* CeTe3, sheet: MS2 max. atomic spin moment ms 0.684 μ_B
* In₂BAlN₄ (space group No. 121): DFT (PBE) mean atomic volume 11.5 A^3/atom
* MgMnGe₂O₆ (space group No. 15): r2SCAN meta-GGA max. atomic spin moment ms 4.540 μ_B
* YScFe₄ (space group No. 216), -1.5% biaxial strain parallel to (001): DFT (PBE) density of states N(E) averaged over approximately EF ± 0.2 eV 0.842 states/eV per atom, electron spin polarization in an energy window around EF 10.02 %, max. atomic spin moment ms 1.780 μ_B
* YLuO₃ (space group No. 167): vdW-DF2 (remark: doubtful: it includes the strain energy of another functional's geometry) enthalpy of formation -3.73 eV/atom
* Fe4Co2PtNi (space group C2/m): PET-OMat-S (machine-learned potential) (remark: without LO-TO splitting) highest Γ-point phonon frequency 291 cm⁻¹
* B2 MnZn, +0.8% biaxial strain parallel to (001): PW91 net spin moment 0.00 μB/atom
* HfZr₂SiO₈ (space group No. 38): DFT (PBE) mean atomic volume 11.2 A^3/atom
* W3CP2 (space group R32), on the lattice of Ta3CP2: DFT (PBE) computed energy gap 0.00 eV
* HfSn (space group No. 221): MACE-MPA-0 (machine-learned potential) mean atomic volume 22.5 A^3/atom; vs observed: HfSn (P213): volume 21.88 Å³/atom (diffraction)
* wurtzite InP (space group P63mc), at 0.5 GPa: HSE06 hybrid DFT computed energy gap 1.32 eV; vs observed: InP (P63mc): band gap 1.42 eV (nanostructure, 300 K, photoluminescence)
* Pb₄Nb₂O₉ (space group No. 164): DFT (PBE) electron effective mass m* 0.68 m₀